Calculated properties

Crystal & Space group & experiment & Method & Remark & Result \\
\hline
monoclinic MgZn₂Se₃ & Cc, monoclinic & MgZn2Se3 (alloy, P63mc): thermal conductivity = 2.287 W/(m K) (295 K, photopyroelectric calorimetry) & Boltzmann equation in r2SCAN & - & κph anisotropy ratio (max/min, 300 K, r2SCAN-BTE) 1.15; minimum over directions of the lattice thermal conductivity κl at room temperature from r2SCAN Boltzmann transport 10.69 W/m·K; r2SCAN BTE mode-averaged phonon linewidth normalized by frequency at room temperature 0.85 %; r²SCAN-calculated mean κph at room temperature 11.44 W/m·K \\
tetragonal Sr₂Sc₂Sn₂O & I4/mmm, tetragonal & - & Boltzmann equation in r2SCAN & without scattering by electrons; metallic, and in good metals electrons carry most of the heat; the lattice part leaves out scattering by electrons, so may be too high & κph anisotropy ratio (max/min, 300 K, r2SCAN-BTE) 3.24; minimum over directions of the lattice thermal conductivity κl at room temperature from r2SCAN Boltzmann transport 1.87 W/m·K; r²SCAN-calculated mean κph at room temperature 4.6 W/m·K \\
K4MnCl6 & R-3c & - & Boltzmann equation in r2SCAN & without scattering by spins & κph anisotropy ratio (max/min, 300 K, r2SCAN-BTE) 1.35; minimum over directions of the lattice thermal conductivity κl at room temperature from r2SCAN Boltzmann transport 0.56 W/m·K; r²SCAN-calculated mean κph at room temperature 0.63 W/m·K \\
tetragonal ordered Mg₀.₈₇₅Cd₀.₀₆₂₅Zn₀.₀₆₂₅O & P4/mmm, tetragonal & - & Boltzmann equation in r2SCAN & - & κph anisotropy ratio (max/min, 300 K, r2SCAN-BTE) 1.03; minimum over directions of the lattice thermal conductivity κl at room temperature from r2SCAN Boltzmann transport 15.61 W/m·K; r2SCAN BTE mode-averaged phonon linewidth normalized by frequency at room temperature 1.27 %; r²SCAN-calculated mean κph at room temperature 15.8 W/m·K \\
tetragonal ordered Mg₀.₅Hg₀.₂₅Cd₀.₂₅Se & I4̄2m, tetragonal & - & Boltzmann equation in r2SCAN+rVV10 & - & κph anisotropy ratio (max/min, 300 K, r2SCAN-BTE) 1.72; minimum over directions of the lattice thermal conductivity κl at room temperature from r2SCAN Boltzmann transport 1.28 W/m·K; average frequency-normalised phonon broadening at room temperature from r2SCAN including dispersion interactions 2.5 %; average κL at room temperature (BTE, r2SCAN) 1.90 W/m·K \\
cubic ordered Mg₀.₇₅Zn₀.₂₅S & P4̄3m, cubic & - & Boltzmann equation in r2SCAN+rVV10 & - & κph anisotropy ratio (max/min, 300 K, r2SCAN-BTE) 1.00; minimum over directions of the lattice thermal conductivity κl at room temperature from r2SCAN Boltzmann transport 17.44 W/m·K; average frequency-normalised phonon broadening at room temperature from r2SCAN including dispersion interactions 0.8 %; average κL at room temperature (BTE, r2SCAN) 17.44 W/m·K \\
orthorhombic Cu₂CdSnTe₂Se₂ & Fmm2, orthorhombic & - & Boltzmann equation in r2SCAN & without scattering by electrons & κph anisotropy ratio (max/min, 300 K, r2SCAN-BTE) 1.22; minimum over directions of the lattice thermal conductivity κl at room temperature from r2SCAN Boltzmann transport 3.64 W/m·K; r²SCAN-calculated mean κph at room temperature 4.13 W/m·K \\
Zn2TeSe & R3m & - & Boltzmann equation in r2SCAN+rVV10 & - & κph anisotropy ratio (max/min, 300 K, r2SCAN-BTE) 1.07; minimum over directions of the lattice thermal conductivity κl at room temperature from r2SCAN Boltzmann transport 11.51 W/m·K; average frequency-normalised phonon broadening at room temperature from r2SCAN including dispersion interactions 1.1 %; average κL at room temperature (BTE, r2SCAN) 12.02 W/m·K \\
Ba3MoN3 & P63/m & - & Boltzmann equation in r2SCAN & without scattering by electrons; metallic, and in good metals electrons carry most of the heat; the lattice part leaves out scattering by electrons, so may be too high & κph anisotropy ratio (max/min, 300 K, r2SCAN-BTE) 2.01; minimum over directions of the lattice thermal conductivity κl at room temperature from r2SCAN Boltzmann transport 1.76 W/m·K; average κL at room temperature (BTE, r2SCAN) 2.36 W/m·K; direction-averaged κL (r2SCAN, 300 K, 20 nm grains) 0.918 W/m·K \\
monoclinic V₅S₈ (pentavanadium octasulfide) & C2/m, monoclinic & - & Boltzmann equation in r2SCAN & without scattering by spins & κph anisotropy ratio (max/min, 300 K, r2SCAN-BTE) 1.53; minimum over directions of the lattice thermal conductivity κl at room temperature from r2SCAN Boltzmann transport 5.03 W/m·K; r²SCAN-calculated mean κph at room temperature 6.62 W/m·K \\
AgZnGaPo3 & Cm & - & Boltzmann equation in r2SCAN+rVV10 & without scattering by electrons; metallic, and in good metals electrons carry most of the heat; the lattice part leaves out scattering by electrons, so may be too high & κph anisotropy ratio (max/min, 300 K, r2SCAN-BTE) 1.40; minimum over directions of the lattice thermal conductivity κl at room temperature from r2SCAN Boltzmann transport 0.81 W/m·K; average κL at room temperature (BTE, r2SCAN) 0.94 W/m·K \\
rhombohedral CuGeAsSe & R3m, rhombohedral & - & Boltzmann equation in r2SCAN & without scattering by electrons; metallic, and in good metals electrons carry most of the heat; the lattice part leaves out scattering by electrons, so may be too high & κph anisotropy ratio (max/min, 300 K, r2SCAN-BTE) 1.24; minimum over directions of the lattice thermal conductivity κl at room temperature from r2SCAN Boltzmann transport 12.38 W/m·K; average κL at room temperature (BTE, r2SCAN) 14.36 W/m·K \\
Rb2Mn3Te4 & Ibam & - & Boltzmann equation in r2SCAN & without scattering by spins & κph anisotropy ratio (max/min, 300 K, r2SCAN-BTE) 1.74; minimum over directions of the lattice thermal conductivity κl at room temperature from r2SCAN Boltzmann transport 0.51 W/m·K; r²SCAN-calculated mean κph at room temperature 0.74 W/m·K \\
vysotskite (palladium(II) sulfide) & P4₂/m, tetragonal & - & Boltzmann equation in r2SCAN & - & κph anisotropy ratio (max/min, 300 K, r2SCAN-BTE) 1.31; minimum over directions of the lattice thermal conductivity κl at room temperature from r2SCAN Boltzmann transport 18.49 W/m·K; average frequency-normalised phonon broadening at room temperature at the r2SCAN level 0.3 %; average κL at room temperature (BTE, r2SCAN) 22.36 W/m·K \\
hexagonal W₅N₆ & P6₃/mcm, hexagonal & - & Boltzmann equation in r2SCAN+rVV10 & without scattering by electrons; metallic, and in good metals electrons carry most of the heat; the lattice part leaves out scattering by electrons, so may be too high & κph anisotropy ratio (max/min, 300 K, r2SCAN-BTE) 1.32; minimum over directions of the lattice thermal conductivity κl at room temperature from r2SCAN Boltzmann transport 46.93 W/m·K; average κL at room temperature (BTE, r2SCAN) 56.98 W/m·K; average κ_lat (r2SCAN+vdW, 300 K, grain size 20 nm) 10.0 W/m·K \\
orthorhombic Y₂AuTe & Cmcm, orthorhombic & - & Boltzmann equation in r2SCAN+rVV10 & without scattering by electrons; metallic, and in good metals electrons carry most of the heat; the lattice part leaves out scattering by electrons, so may be too high & κph anisotropy ratio (max/min, 300 K, r2SCAN-BTE) 3.23; minimum over directions of the lattice thermal conductivity κl at room temperature from r2SCAN Boltzmann transport 1.91 W/m·K; isotropically averaged lattice contribution to the thermal conductivity at room temperature (vdW-corrected r2SCAN) 4.28 W/m·K \\